Within DFT (PBEsol), NaH (Fm-3m) is found to have a volume per atom of 13.7 Å³ per atom. When it is measured, the volume is 14.53 Å³/atom (diffraction).
RbSb (P2₁2₁2₁) was studied in HSEsol, where its computed smallest direct gap equals 1.10 eV. Experiment gives it a band gap of 0.88 eV.
Within B3LYP, tetragonal BiOCl (P4/nmm) (remark: it relaxed far from the starting structure) is found to have a volume per atom of 22.6 Å³ per atom. In the lab, it shows a volume of 18.52 Å³/atom (diffraction).
Ce15B8N25 (R-3c) was studied in DFT (PBEsol), where its ΔEf equals -1.49 eV atom⁻¹.
CsCl-type CsI (Pm-3m) was studied in r2SCAN+D4, where its highest zone-centre mode frequency (LO/TO splitting included) equals 88.1 1/cm and its long-wavelength LO phonon frequency ωLO equals 88.1 1/cm. Experimentally, it has a zone-centre LO phonon of 85 cm⁻¹ (CsCl type, infrared reflectivity oscillator fit).
AsI₃ (R-3) was studied in DFT (r2SCAN), where its atomisation energy per atom equals 1.87 eV atom⁻¹. Experiment gives it a cohesive energy of 1.76 eV per atom (heats of formation).
KGaSnSe4 (I222) was studied in optB88-vdW, where its a-axis lattice constant equals 6.520 Å, its b equals 8.161 Å and its c equals 8.173 Å.
chalcopyrite AgGaS2 (I-42d) was studied in HSEsol, where its bulk modulus equals 74 GPa. Experimentally, it has a bulk modulus of 67 GPa (chalcopyrite).